Within GGA-PBEsol, ZrTaC2 (P4/mmm) is found to have a V/N of 11.7 A^3/atom.
Within DFT-LDA, MoNaO2 (No. 166) is found to have a V/N of 9.9 A^3/atom.
CuCoSi4 (No. 166) (+3% biaxial strain in the (0001) plane) was studied in PET-MAD-S 1.6 (machine-learned potential), where its V/N equals 13.9 A^3/atom.
Within PET-OMat-S (machine-learned potential), VPbN2 (No. 166) (at 12 GPa) is found to have a V/N of 12.0 A^3/atom.
Within PET-OMat-S (machine-learned potential), SnInCu (No. 156) is found to have a V/N of 21.9 A^3/atom.
NbSi6C5Ge2 (R3m) was studied in rev-vdW-DF2, where its V/N equals 13.5 A^3/atom.
Within SevenNet-l3i5 (machine-learned potential), Cu7Ir (No. 123) is found to have a V/N of 12.3 A^3/atom.
SiC (No. 187) was studied in GGA-PBEsol, where its V/N equals 10.9 A^3/atom. Experiment gives SiC (R3m) a volume of 10.33 Å³/atom (diffraction).
Within GGA-PBEsol, ordered InAs0.75Sb0.25 (No. 38) is found to have a V/N of 29.8 A^3/atom.
Within r²SCAN, Cd3HgS3Se (No. 156) is found to have a V/N of 26.4 A^3/atom.
Within GGA-PBEsol, Sc3Ga5BAl3N12 (No. 157) is found to have a V/N of 11.3 A^3/atom.
Within GGA-PBEsol, AgSrAs (No. 194) is found to have a V/N of 24.1 A^3/atom. Experimentally, AgSrAs (P63/mmc) has a volume of 24.55 Å³/atom (diffraction).
L11 CuPt (No. 166) was studied in PET-OMAD-S (machine-learned potential), where its V/N equals 13.4 A^3/atom.
Within PET-OMAD-S (machine-learned potential), rutile GeO2 (P42/mnm) (-2.4% uniaxial strain along [001]) is found to have a V/N of 9.4 A^3/atom. Experimentally, unstrained GeO2 (P42/mnm) has a volume of 9.20 Å³/atom (diffraction).
orthorhombic SnZnN2 (No. 33) was studied in r²SCAN, where its V/N equals 13.5 A^3/atom.
Within PET-MAD-S 1.6 (machine-learned potential), Ru3Cu2NiAl6 (Cmmm) (-2.4% uniaxial strain along [010]) is found to have a V/N of 12.7 A^3/atom.
ordered W5Ge0.5Si2.5 (No. 42) (+3.6% uniaxial strain along [010]) was studied in PET-MAD-S 1.6 (machine-learned potential), where its V/N equals 14.6 A^3/atom.
Within rigid-ion Morse (force field), TiLi2O3 (No. 15) is found to have a V/N of 8.9 A^3/atom.
AlCoNa2O4 (No. 12) was studied in GGA-PBEsol, where its V/N equals 9.4 A^3/atom.
CaSbBr (No. 69) was studied in GGA-PBE, where its V/N equals 30.0 A^3/atom.
FeCoNi2 (Pmm2) (+1.2% biaxial strain in the (100) plane) was studied in MACE-MPA-0 (machine-learned potential), where its V/N equals 11.3 A^3/atom.
BiSbSe3 (No. 160) was studied in MACE-MPA-0 (machine-learned potential) (remark: doubtful: it relaxed to a cell whose proportions differ from the given one's by over 8%), where its V/N equals 26.8 A^3/atom.
Within GGA-PBE, MgPbGe2N4 (Cm) (at 4 GPa) is found to have a V/N of 13.8 A^3/atom.
LiVO2 (R-3m) (-3% uniaxial strain along [0001]) was studied in r²SCAN, where its V/N equals 8.2 A^3/atom.
Within PET-MAD-S 1.6 (machine-learned potential), ordered Sn0.5Ge0.25Si0.25 (No. 160) (-1.2% uniaxial strain along [11-20]) is found to have a V/N of 28.0 A^3/atom.
Within SevenNet-l3i5 (machine-learned potential), LiTaO3 (R-3c) is found to have a V/N of 11.0 A^3/atom. Measurements on LiTaO3 (R3c) find a volume of 10.56 Å³/atom (diffraction).
Within GGA-PBEsol, NbTiO4 (No. 119) is found to have a V/N of 12.1 A^3/atom.
Within AM05, rock-salt CsF (Fm-3m) (at 1 GPa) is found to have a V/N of 26.5 A^3/atom. When CsF (Fm-3m) at ambient pressure is measured, the volume is 27.11 Å³/atom (diffraction).
Within PET-OMAD-S (machine-learned potential), TiHf5N6 (No. 123) (+1% uniaxial strain along [100]) is found to have a V/N of 11.1 A^3/atom.
Within GGA-PBEsol, ordered Mg0.2Zn0.8O (No. 119) (+2% biaxial strain in the (110) plane) is found to have a V/N of 11.9 A^3/atom.
Within PET-OMAD-S (machine-learned potential), TiZrHfGeO8 (No. 82) is found to have a V/N of 10.4 A^3/atom.
Sb3N5 (No. 44) was studied in DFT-LDA, where its V/N equals 12.5 A^3/atom.